DFT results

1. AlYLu2O6 (R32): PW91 cell volume per atom 14 Å³/atom
2. GeHfO3 (Amm2): DFT-PBE cell volume per atom 14 Å³/atom
3. In2Ga2SSe3 (P3m1): PBE+D3(BJ) cell volume per atom 26 Å³/atom
4. Ti2CN (Pmm2), under uniaxial strain of +1.6% in the [010] direction: DFT-r2SCAN cell volume per atom 10 Å³/atom
5. HfGe2SiO8 (P3): DFT-PBEsol cell volume per atom 19 Å³/atom
6. SrPbTi2O6 (I4mm), -1.5% uniaxial strain along [100]: DFT-PBE cell volume per atom 14 Å³/atom
7. Sr2MnFeO6 (P4/mmm): PET-OMat-S (machine-learned potential) cell volume per atom 12 Å³/atom
8. Hg3SeTe2 (C222): PET-OMat-S (machine-learned potential) cell volume per atom 35 Å³/atom
9. ScInO3 (R32), R32 configuration, 88% heteroatomic pairs: DFT-PBEsol cell volume per atom 12 Å³/atom
10. Sc6FeTe2 (P-62m): DFT (LDA) cell volume per atom 20 Å³/atom
11. B2 MgLi: optB88-vdW cell volume per atom 20 Å³/atom
12. beta-Si3N4, initial space group P63/m: PET-OMAD-S+D3(BJ) (machine-learned potential) cell volume per atom 10 Å³/atom [experimental value: volume = 10.42 Å³/atom (diffraction)]
13. GaAl2P3 (Cc): GFN1-xTB (tight binding) cell volume per atom 22 Å³/atom
14. rhombohedral LaGaO3 (R-3c), +0.75% biaxial strain in the (0001) plane: PET-OMAD-S (machine-learned potential) cell volume per atom 12 Å³/atom [experimental value: unstrained LaGaO3 (R-3c): volume = 11.91 Å³/atom (diffraction)]
15. 8H-SiC (P63mc), +0.8% (0001) biaxial strain: MACE-MPA-0 (machine-learned potential) cell volume per atom 11 Å³/atom [experimental value: unstrained SiC (8-layer polytype, P63mc): volume = 10.34 Å³/atom (diffraction)]
16. SiO2 (Fd-3m), +1% (110) biaxial strain: PET-OMAD-S+D3(BJ) (machine-learned potential) cell volume per atom 17 Å³/atom [experimental value: unstrained SiO2 (Fd-3m): volume = 15.04 Å³/atom (diffraction)]
17. Mn2Hg2S3Se (R3m): DFT-PBE (remark: not the ground state) cell volume per atom 25 Å³/atom
18. ordered In0.5Ga0.5N (P-4m2), under uniaxial strain of +4.5% in the [001] direction: GFN1-xTB (tight binding) cell volume per atom 15 Å³/atom
19. V2Se5 (I4/mmm), at 1.5 GPa: DFT-PBEsol cell volume per atom 32 Å³/atom
20. NaHP2O6 (R32): MACE-MPA-0 (machine-learned potential) cell volume per atom 8 Å³/atom
21. Fe2PtNi2 (R-3m): EAM (force field) cell volume per atom 12 Å³/atom
22. filled skutterudite LaFe4Sb12: SevenNet-0 (machine-learned potential) cell volume per atom 23 Å³/atom
23. GaAl3P2Sb2 (R3m): DFT-PBE cell volume per atom 25 Å³/atom
24. TiNBr (Cmmm), at 6 gigapascals: CHGNet 0.3.0 (machine-learned potential) (remark: doubtful: it relaxed to a cell whose proportions differ from the given one's by over 8%) cell volume per atom 16 Å³/atom [experimental value: TiNBr (Pmmn) at ambient pressure: volume = 18.26 Å³/atom (diffraction)]
25. MgLa6Si (P4/mmm): PET-OMAD-S (machine-learned potential) cell volume per atom 29 Å³/atom
26. RuCo3NiSi10 (Cm), under uniaxial strain of -2% in the [010] direction: DFT-PBEsol cell volume per atom 13 Å³/atom
27. ordered Si0.75Ge0.25O2 (P2): MACE-MPA-0 (machine-learned potential) cell volume per atom 8 Å³/atom
28. Ag6CSe (P-6m2): DFT-PBE cell volume per atom 18 Å³/atom
29. IrWO5 (Amm2), +0.8% (001) biaxial strain: MACE-MPA-0 (machine-learned potential) cell volume per atom 14 Å³/atom
30. KNbO3 (Amm2): PET-OMat-S (machine-learned potential) cell volume per atom 14 Å³/atom [experimental value: volume = 12.94 Å³/atom (diffraction)]
31. TaVN2 (P-6m2), at 6 GPa: SCAN cell volume per atom 10 Å³/atom
32. MgPbZn2Te4 (P-4m2): PBE+D3(BJ) cell volume per atom 34 Å³/atom